First-principles data

HSE06 with spin-orbit coupling predicts that chalcopyrite ZnGeAs2 has a calculated bandgap energy of 1.03 eV. Experiment gives it a band gap of 1.15 eV. HSE06 gives TaCs3O4 (Pnma) a calculated bandgap energy of 5.04 eV. HSE06 gives ordered Mg0.8Zn0.2Se (P21) a calculated bandgap energy of 3.46 eV. HSE06 predicts that CdGeO3 (C2/c) has a calculated bandgap energy of 3.27 eV. r2SCAN predicts that CuHg2InS4 (Pmn21) has a calculated bandgap energy of 0.00 eV. HSE06 predicts that MgCu2SiSeS3 (Cm) has a calculated bandgap energy of 2.69 eV. HSE06 predicts that HgAgS (C2/m) has a calculated bandgap energy of 1.94 eV. HSE06 gives CuLa2CsSe4 (Cmcm) a calculated bandgap energy of 1.83 eV. DD-r²SCANH with spin-orbit coupling gives stannite-type ZnCu2SiTe4 a calculated bandgap energy of 0.76 eV. Experiment gives ZnCu2SiTe4 (I-42m) a band gap of 1.47 eV (stannite, 300 K, direct). HSE06 predicts that Nb2Ba4O9 (P-62m) has a calculated bandgap energy of 4.92 eV. r²SCAN+U gives V3K3O8 (P-3m1) a calculated bandgap energy of 1.42 eV. HSE06 gives α-Ta2SrO6 a calculated bandgap energy of 4.86 eV. Experiment gives it a band gap of 4.4 eV (powder, diffuse-reflection absorption spectroscopy).